HSE06 run on PdK₂H₆ [Fm3̄m] finished: calculated smallest direct gap = 4.546 eV
OFR2 run on HfSiO4 [I41/amd], +1.5% biaxial strain in the (001) plane finished: calculated smallest direct gap = 5.655 eV
r²SCAN run on chalcopyrite CuAlSe2 [I-42d], +2% biaxial strain in the (100) plane finished: energy relative to the unstrained cell = 4.614 meV/atom, mean in-plane stress, positive in tension = 1.690 GPa
DSH run on Al₂InN₃ [Cmc2₁] finished: calculated smallest direct gap = 3.977 eV
TPSS run on W₂Ta [Fd3̄m] finished: formation energy = 0.07 eV/atom
r²SCAN run on Ag₂SiSe₃ [P2₁/c] finished: volume = 24.4 Å³/atom
PBEsol+SOC run on Co4Ti3Fe [Im-3m] finished: calculated band gap = 0.00 eV
PBEsol run on WCsBr₆ [R3̄m], ε_biax = +1.5% in the (0001) plane (remark: without LO-TO splitting) finished: highest zone-center phonon = 228 cm-1
PBEsol run on PtPdSi₂ [Pmc2₁], in the CoPtSi₂ lattice finished: density of states within about 0.2 eV of the Fermi level = 0.252 states/eV per atom
LDA run on FeNbP [F4̄3m] finished: electron effective mass = 0.27 m_e
PBEsol run on In3AlSb2As2 [C2], at 1.5 GPa finished: lowest optical phonon at the zone centre (negative if imaginary) = 42.18 cm⁻¹
OFR2 run on SnAuSb [F4̄3m] finished: volume = 25.5 Å³/atom
r²SCAN run on Ti3VC4 [Pm-3m] finished: density of states within about 0.4 eV of the Fermi level = 0.285 states/eV per atom, shear modulus (Hill average) = 199.0 GPa, Young's modulus (Hill average) = 481.0 GPa, highest zone-centre vibration of the computed cell = 620.1 cm⁻¹, Poisson's ratio (Hill average) = 0.208, longitudinal speed of sound in a polycrystal = 10.27 km/s
r²SCAN run on Ti₄NO [P2/m] finished: formation energy = -1.73 eV/atom
AM05 run on ordered K₁.₅Na₀.₅Te₂O₅ [Pm] finished: volume = 22.4 Å³/atom
PBEsol run on WO3 [P-421m], -1.5% biaxial strain in the (001) plane (remark: doubtful: the cell's symmetry or starting geometry may have kept it from a lower structure) finished: lattice constant c = 3.962 Å, density = 6.982 g/cm³, mean distance to the nearest neighbour = 1.817 Å, shortest distance from W to its first shell of neighbours = 1.749 Å, longest distance from W to its first shell of neighbours = 2.213 Å, strain normal to the (001) plane = 2.228 % [experimental value: unstrained WO3 (P21/c): density 7.16 g/cm³ (specific gravity)]
Hartree-Fock run on In₂Ca₂S₅ [P3̄m1], ε_biax = -0.8% in the (0001) plane finished: calculated smallest direct gap = 8.217 eV
PBEsol+DMFT run on A15 PtNb₃ [Pm3̄n] finished: largest lasting moment of a d shell in the paramagnet = 0.149 μB, largest instantaneous moment of a d shell = 1.737 μB, mass enhancement of the quasiparticles = 1.126
PET-MAD-S 1.6 (machine-learned potential) run on Ti₂SiN [P6₃/mmc] finished: shear modulus (Hill average) = 103.8 GPa, Young's modulus (Hill average) = 258.2 GPa, elastic constant C11 = 262.8 GPa, elastic constant C12 = 81.65 GPa, elastic constant C13 = 137.0 GPa, elastic constant C33 = 298.8 GPa
r²SCAN run on ordered Ga₁.₅Al₁.₅BAs₄ [R3m] finished: lowest optical phonon at the zone centre (negative if imaginary) = 35.95 cm⁻¹, mean lattice thermal conductivity at 300 K = 20.29 W/(m K), lattice thermal conductivity across the c axis at 300 K = 23.93 W/(m K), lattice thermal conductivity along the c axis at 300 K = 13.00 W/(m K), mean lattice thermal conductivity at 300 K with a single isotope of each element = 20.57 W/(m K)
PET-OMAD-S (machine-learned potential) run on CuRhZrSc [F4̄3m], ε_biax = +0.75% in the (001) plane (remark: without LO-TO splitting) finished: highest zone-center phonon = 236 cm-1
HSE06+D3 run on H₆O₂ICl [R3m], ε_biax = -2% in the (0001) plane finished: volume = 14.4 Å³/atom
HSE12s run on AlB2-type ScB₂, ε_biax = -1.6% in the (0001) plane finished: lowest optical phonon at the zone centre (negative if imaginary) = 440.5 cm⁻¹
r²SCAN run on Nb₂InScS₈ [P2] (remark: doubtful: the cell and its end members may not have kept one structure) finished: energy of mixing from ScNbS4 and InNbS4 in the P2/c structure = 5.043 meV/atom
PBEsol run on TaMoRu3Ag3 [P-6m2] finished: volume = 15.0 Å³/atom
PBEsol run on SrB₂SiS₆ [P1] finished: static dielectric constant = 12.1
HSE06 run on ZnPt₃CaSr [R3m] finished: volume = 19.3 Å³/atom
r2SCAN+SOC run on Cu2ZnSnS4 [P-42m] finished: volume = 19.8 Å³/atom [experimental value: Cu2ZnSnS4 (I-4): volume 20.02 Å³/atom (293 K, diffraction)]
PET-OMat-S (machine-learned potential) run on MoP₂ [C2/m], ε_biax = +1.5% in the (001) plane finished: energy relative to the unstrained cell = 5.386 meV/atom, mean in-plane stress, positive in tension = 3.776 GPa
PBEsol run on ordered PbSe₀.₅Te₀.₅ [R3̄m], ε_biax = -1.5% in the (0001) plane finished: lowest optical phonon at the zone centre (negative if imaginary) = 39.02 cm⁻¹
r2SCAN+rVV10 run on Zn3Te2O [Cmc21] finished: formation energy = -0.79 eV/atom
AM05+SOC run on Cu₂Nb [P6/mmm], in the NbAu₂ lattice finished: density of states within about 0.2 eV of the Fermi level = 0.419 states/eV per atom, mean Fermi velocity = 3.884 10⁵ m/s